Computed values

formula & symmetry & case & lab value & functional & remark & result \\
\hline
Mg2CrCo5B2 & P4/mbm & - & - & PBE & - & magnetic moment 0.12 μB/atom \\
tetragonal TiNbPb$_2$O$_6$ & P4/mmm & +3% uniaxial strain along [110] & - & PBE & - & volume 13.2 Å³/atom \\
cubic ordered Rb$_{1.5}$Li$_{0.5}$O & Pn-3m & - & - & HSE06 & - & calculated smallest direct gap 2.309 eV \\
tetragonal VTiO$_4$ & I-4m2 & +1.5% biaxial strain in the (110) plane & - & PBE & - & density of states within about 0.2 eV of the Fermi level 0.516 states/eV per atom; spin polarisation near the Fermi level 95.88 %; largest spin moment on one atom 0.969 μB \\
cubic BiTaK$_2$O$_6$ & Fm-3m & - & - & PBEsol & - & bulk modulus 152 GPa \\
orthorhombic AlB$_7$N$_8$ & Imm2 & - & - & GFN1-xTB (tight binding) & doubtful: it relaxed to a cell whose proportions differ from the given one's by over 8% & volume 10.6 Å³/atom \\
rhombohedral ordered Sn$_{0.125}$Si$_{0.875}$ & R3m & on the lattice of GeSi7 & - & PBE & - & mean distance to the nearest neighbour 2.342 Å; mean distance from the Sn site to its 4 nearest neighbours 2.497 Å \\
cubic PdSe & F-43m & - & PdSe (P42/mbc): volume = 19.50 Å³/atom (153 K, diffraction) & SevenNet-l3i5 (machine-learned potential) & - & volume 22.8 Å³/atom \\
PtCoNi2Si4 & Pm & -1.6% uniaxial strain along [010] & - & PBEsol & - & longest distance from Si to its first shell of neighbours 2.581 Å; mean transverse strain 0.696 % \\
α-AuO$_2$F$_6$ & - & - & volume = 13.27 Å³/atom (diffraction) & r2SCAN+D3(BJ) & - & volume 12.5 Å³/atom \\
YSc3O6 & R3 & +2.4% uniaxial strain along [0001] & - & SevenNet-0+D3(BJ) (machine-learned potential) & - & volume 12.9 Å³/atom \\
MoW4 & C2/m & - & - & PET-MAD-S 1.6 (machine-learned potential) & - & volume 15.9 Å³/atom \\
tetragonal Bi & I4$_1$/amd & - & Bi (R-3m): volume = 35.38 Å³/atom (diffraction) & r2SCAN & - & volume 33.5 Å³/atom \\
orthorhombic CrMoO$_6$ & Amm2 & +0.75% biaxial strain in the (001) plane & - & MACE-MPA-0 (machine-learned potential) & - & energy relative to the unstrained cell 0.543 meV/atom; mean in-plane stress, positive in tension 0.748 GPa \\
HfPtSn & F-43m & - & - & LDA & - & hole mass (harmonic mean over directions) 0.398 m_e \\
AuCu3-type Pb$_3$La & - & -1% biaxial strain in the (001) plane & - & r2SCAN & - & density of states within about 0.2 eV of the Fermi level 0.632 states/eV per atom; energy relative to the unstrained cell 0.586 meV/atom; mean in-plane stress, positive in tension -0.409 GPa \\
rhombohedral ordered Sc$_{0.5}$In$_{0.5}$N & R-3m & +2% biaxial strain in the (0001) plane & - & MACE-MPA-0 (machine-learned potential) & - & energy relative to the unstrained cell 11.49 meV/atom; mean in-plane stress, positive in tension 7.196 GPa \\
o-HfO$_2$ & Pca2$_1$ & +1% biaxial strain in the (001) plane & unstrained HfO2 (P21/c): volume = 11.53 Å³/atom (diffraction) & PBEsol & - & volume 11.0 Å³/atom \\
monoclinic Ti$_3$W & P2/m & - & - & PBEsol & - & mean distance from the Ti site to its 8 nearest neighbours 2.778 Å \\
dhcp Al & P6$_3$/mmc & - & - & LDA & - & density of states within about 0.2 eV of the Fermi level 0.398 states/eV per atom; mean Fermi velocity 13.03 10⁵ m/s \\
tetragonal ordered Hf$_{0.5}$Zr$_{0.5}$O$_2$ & P-4m2 & +2% uniaxial strain along [110] & Hf0.5Zr0.5O2 (alloy, mixed orthorhombic/tetragonal): static permittivity = 61 (298 K, 10 nm ALD film, oxygen-deficient (0.1 s ozone dose), 1 kHz, zero bias, small-signal capacitance) & PBEsol & - & static dielectric constant 82.8 \\
trigonal Mo$_3$WTaN$_5$ & P3m1 & - & - & MS2 & - & density of states within about 0.2 eV of the Fermi level 0.434 states/eV per atom \\
trigonal Al$_2$Ga$_4$N$_3$P$_3$ & P3m1 & at 9 GPa & - & LDA & - & volume 14.1 Å³/atom \\
monoclinic ordered PbGe$_{0.25}$Sn$_{0.75}$ & Cm & - & - & MACE-MPA-0 (machine-learned potential) & - & bulk modulus 30 GPa \\
In2SeS & - & sheet, +2% biaxial strain in its plane & - & SevenNet-0 (machine-learned potential) & - & energy relative to the unstrained cell 5.382 meV/atom; mean in-plane stress, positive in tension 1.155 N/m \\
BiHgSe$_2$S & - & 2D sheet & - & HSE06@PBE & - & electron affinity 4.28 eV \\
WSO$_6$ & - & 2D sheet & - & PBEsol & - & mean distance to the nearest neighbour 1.644 Å; height between the outermost atoms 7.944 Å; lattice constant a 3.106 Å; lattice constant b 3.937 Å; mean distance from the S site to its 5 nearest neighbours 1.922 Å \\
rhombohedral Ni$_3$Co$_3$Fe$_2$ & R-3m & - & - & PET-OMat-S (machine-learned potential) & without LO-TO splitting & highest zone-center phonon 247 cm-1 \\
monoclinic NaGeI$_3$ & P2$_1$/m & - & - & PBE & - & volume 41.8 Å³/atom \\
orthorhombic NdEuMgP$_3$ & Pnma & - & - & PBE+U & - & volume 23.6 Å³/atom \\
tetragonal ordered Ta$_{0.5}$Nb$_{0.5}$Ru$_3$ & P4/mmm & - & - & PET-OMat-S (machine-learned potential) & - & elastic constant C44 154.4 GPa; Poisson's ratio (Hill average) 0.303; longitudinal speed of sound in a polycrystal 5.739 km/s; transverse speed of sound in a polycrystal 3.050 km/s; elastic Debye temperature 413.2 K \\
Ba2ZrSnO6 & P4/mmm & - & - & MACE-MPA-0 (machine-learned potential) & - & shear modulus (Hill average) 82.25 GPa; Young's modulus (Hill average) 206.5 GPa; Poisson's ratio (Hill average) 0.255; longitudinal speed of sound in a polycrystal 6.251 km/s; transverse speed of sound in a polycrystal 3.583 km/s; elastic Debye temperature 480.0 K \\